Computed values

We ran r2SCAN+U on O3-FeLiO2 and found that its volume is 9.2 Å³ per atom.

When Cu4SrSi (Cmmm) is calculated with r2SCAN, the volume is 15.7 Å³ per atom.

We ran r2SCAN+rVV10 on PtBaSi (P213) and found that its volume is 24.5 Å³ per atom.

We ran r2SCAN+rVV10 on ZnLuCsS3 (Cmcm) and found that its volume is 25.8 Å³ per atom.

When Zr5CN4 (R-3m) is calculated with PBEsol, the volume is 12.0 Å³ per atom.

When CuGe2As3 (Cc) is calculated with PBEsol, the volume is 21.8 Å³ per atom.

When Zn2InPN4 (Pc) is calculated with HSE06, the volume is 11.6 Å³ per atom.

When GaBe2CuS4 (I-4) is calculated with HSE06, the volume is 16.4 Å³ per atom.

When TcW8Al7O32 (Cm) is calculated with r2SCANh, the volume is 10.0 Å³ per atom.

When VSrKO4 (P212121) (NM calculation) is calculated with r2SCAN, the volume is 15.4 Å³ per atom. In experiments on VSrKO4 (P212121), the volume is 15.72 Å³/atom (diffraction).

We ran r2SCAN+rVV10 on vacancy-ordered double perovskite ZrCs2Cl6 and found that its volume is 30.5 Å³ per atom. Experimentally, ZrCs2Cl6 (Fm-3m) has a volume of 31.31 Å³/atom (diffraction).

We ran r2SCAN+U on WCu7Lu24O48 (P1) and found that its volume is 12.3 Å³ per atom.

We ran r2SCAN+rVV10 on gugiaite (BeCa2Si2O7) and found that its volume is 11.3 Å³ per atom. Experimentally, it has a volume of 11.50 Å³/atom (diffraction).

When Cu3InTe4 (P-4m2) is calculated with r2SCAN+rVV10, the volume is 27.1 Å³ per atom.

When HfCr47C48 (P-62m) is calculated with r2SCAN, the volume is 8.3 Å³ per atom.

When B1 InN is calculated with r2SCAN, the volume is 12.6 Å³ per atom. As measured, InN (P63mc) has a volume of 15.39 Å³/atom (diffraction).